First-principles data

HgZn3S4 (Pm) (+1% biaxial strain in the (010) plane) was studied in PET-OMAD-S (machine-learned potential) (remark: without LO-TO splitting), where its highest optical phonon frequency at Γ equals 332 cm^-1. Within HSE06+D3(BJ), SnOS (P4/nmm, tetragonal) is found to have a calculated band gap of 0.00 eV. Within DFT (LDA), ZrS (P4/nmm) (-0.75% biaxial strain in the (001) plane) is found to have a mean atomic volume of 16.8 Å³ per atom. In the lab, unstrained ZrS (P4/nmm) shows a volume of 19.88 Å³/atom (diffraction). Within DFT (r2SCAN), Ru₆LaLuSi₄ (P6/mmm, hexagonal) (at 1.5 GPa) is found to have an average DOS within approximately ±0.4 eV of the Fermi level of 0.758 states/eV per atom. Within optB88-vdW, zinc germanium dinitride (R3̄m, rhombohedral) is found to have a mean atomic volume of 10.0 Å³ per atom. Measurements on ZnGeN2 (Pna21) find a volume of 11.40 Å³/atom (diffraction). Ni₉Pt₂Co (P4/mmm, tetragonal) was studied in WC, where its magnetization M equals 0.69 μ_B/atom. Within DFT-PBE, AlCo₂Nb (P4/mmm, tetragonal) is found to have a formation energy of -0.33 eV atom⁻¹. Within PET-MAD-S 1.6+D3(BJ) (machine-learned potential), AlBN2 (P-6m2) is found to have a formation energy of -0.56 eV atom⁻¹.